DFT results

With RPBE, we obtain for the orthorhombic Os2LaSi(010) surface in Cmcm, #63 (remark: on the La side of (010), next to La) a dissociative adsorption barrier of gas-phase N2 (RPBE) of 0.19 eV.
Calculations on SrCa2Al6C6 in Pnma with DFT-r2SCAN yield a ΔE_f of -0.22 eV per atom.
Calculations on orthorhombic SO2 in Aea2, #41 (ion: H, by: interstitial, charge: 1, directions: 3) with a learned potential (on structures that it relaxed and DFT didn't) yield a migration barrier for interstitial H⁺ in all three directions, by a learned potential of 0.45 eV.
Calculations on triclinic W6ThLa3O24 in P-1, #2 with DFT-HSE06 yield a net magnetic moment μ of 0.00 μB/atom.
Experiment gives Ca (Fm-3m) a volume of 43.93 Å³/atom (298 K, diffraction). Calculations on fcc Ca with DFT-r2SCAN yield a cell volume per atom of 43.1 Å³ per atom.
Calculations on hexagonal Sc2Y3Ge3 in P6_3/mcm, #193 with DFT-r2SCAN yield a bulk modulus K of 80 GPa.
With DFT-r2SCAN, we obtain for the monoclinic HfAgRbTe2S(100) surface in P2_1/m, #11 a surface formation energy of 0.32 J m⁻².
With r²SCAN+rVV10, we obtain for orthorhombic Nd3SiTe2 in Immm, #71 a ρ_calc of 6.45 g/cm^3, an E_hull (compound itself excluded from the hull) of 17 meV atom⁻¹ and a D(E_F) of 0.34 per eV per atom.
Experimentally, GaO2H (α, orthorhombic, Pnma) has an optical gap of 5.27 eV (direct allowed, sol-gel film on quartz annealed at 300 C, UV-VIS absorption). With DFT-HSE06, we obtain for hexagonal GaO2H in P6_3mc, #186 a calculated energy band gap of 5.41 eV.
With r²SCAN+D4, we obtain for orthorhombic HfScBiGeSe6 in Pmn2_1, #31 a ρ_calc of 6.13 g/cm^3 and an E_hull (compound itself excluded from the hull) of 25 meV atom⁻¹.
Calculations on orthorhombic In3BO6 in Pnma, #62 with DFT-HSE06 yield a ΔE_f of -1.82 eV per atom.
With DFT-HSE06, we obtain for monoclinic Ga6SbIO14F2 in C2/m, #12 a wavenumber of the most intense infrared band (HSE06) of 526 cm^-1, an IR intensity of the strongest mode (HSE06) of 3123 km/mol per formula unit, a summed intensity of all IR-active modes per unit volume with the HSE06 hybrid functional of 63.69 km/mol per Å³, a HSE06-calculated ratio of the strongest infrared line's strength to the summed strength of all lines of 20 % and a frequency of the highest optical mode at Γ calculated with the HSE06 hybrid functional, neglecting LO–TO splitting of 823 cm^-1.
With DFT-r2SCAN, we obtain for tetragonal Zn8Pd9Si2 in P4/mmm, #123 a shear modulus of 48 GPa and a Young's modulus of 130 GPa.
Calculations on monoclinic Rh2Pt4Pd9Cs2Te30 in Cm, #8 with r²SCAN+rVV10 yield a ΔE_f of -0.43 eV per atom.
With RPA, on RPBE's structures, we obtain for the cubic Ag(111) surface in Fm-3m, #225 (sites: 1) a RPA adsorption energy of S of -0.39 eV.
With DFT-r2SCAN, we obtain for monoclinic Ga8CuNa7Si16O48 in C2, #5 a cell volume per atom of 10.4 Å³ per atom.
In experiments on TeO2 (P41212), the formation enthalpy is -77.3 kcal/mol, or -1.12 eV/atom (298 K). Calculations on tetragonal TeO2 in I4_1/a, #88 with DFT-PBEsol yield a ΔE_f of -1.03 eV per atom.
Calculations on K substituting for Ba (K_{Ba}) in double perovskite TaInBa2O6 with the study of a defect in HSE06 (with r²SCAN's lattice and size correction) yield a HSE06 donor charge transition level below the conduction band minimum of 5.45 eV, an acceptor transition level of the defect above the valence band maximum (HSE06) of 0.46 eV and a deepest defect transition level measured from the nearer of the VBM and CBM (HSE06) of 0.46 eV.
Calculations on orthorhombic NiCu12Ca3O16 in Fmm2, #42 with DFT-r2SCAN yield a net magnetic moment μ of 0.00 μB/atom.
With DFT-r2SCAN, we obtain for the orthorhombic SnMg22Te24(001) surface in Pmm2, #25 a surface formation energy of 0.49 J m⁻².
With r²SCAN+D4, we obtain for trigonal Bi3Pt2Li7 in P-3m1, #164 a cell volume per atom of 17.4 Å³ per atom.
Calculations on cubic NbCuBa2O6 in Fm-3m, #225 with DFT-r2SCAN yield a ρ_calc of 6.68 g/cm^3, an E_hull (compound itself excluded from the hull) of 39 meV atom⁻¹ and a cohesive energy E_c of 5.68 eV per atom.
Calculations on SrY8Si9 in Cmcm with DFT (LDA) yield a shear modulus of 64 GPa and a Young's modulus of 154 GPa.
Calculations on cubic OsNbSb in F-43m, #216 with DFT-r2SCAN yield a shear modulus of 80 GPa and a Young's modulus of 210 GPa.